DFT results

Calculations on Ca₂NbN₃ (space group C2/c) with DFT (LDA) yield a calculated smallest direct gap of 1.382 eV.

Calculations on TiCu₂Al (space group P6₃/mmc) with DFT-r2SCAN yield a volume of 13.9 Å³ per atom. Experiment gives TiCu2Al (Fm-3m) a volume of 13.66 Å³/atom (diffraction).

Calculations on Ti2Cr3Mo (space group R-3m) with DFT-PBEsol yield a longitudinal speed of sound in a polycrystal of 6.666 km/s, a transverse speed of sound in a polycrystal of 3.252 km/s and an elastic Debye temperature of 452.9 K.

With DFT-HSE06, we obtain for WAlO₄ (space group Cmmm) (remark: doubtful: it includes the strain energy of another functional's geometry) a formation energy of -2.48 eV per atom.

Calculations on Zr₇Au (space group P4/mmm) with PET-OMAD-S (machine-learned potential) (remark: doubtful: it relaxed to a cell whose proportions differ from the given one's by over 8%) yield a shear modulus (Hill average) of 24.01 GPa, a Young's modulus (Hill average) of 66.45 GPa, an elastic constant C11 of 126.6 GPa, an elastic constant C12 of 74.43 GPa, an elastic constant C13 of 87.48 GPa and an elastic constant C33 of 104.5 GPa.

With BLYP, we obtain for BaPtCd₃ (space group I4mm) a formation energy of -0.57 eV per atom.

Calculations on SrNbOsGa (space group F4̄3m) with CAM-B3LYP yield a calculated band gap of 3.29 eV.

Calculations on Mn2ZnGaGe2 (space group Cmcm) with DFT-PBEsol yield a Poisson's ratio (Hill average) of 0.269, a longitudinal speed of sound in a polycrystal of 5.468 km/s, a transverse speed of sound in a polycrystal of 3.074 km/s and an elastic Debye temperature of 419.6 K.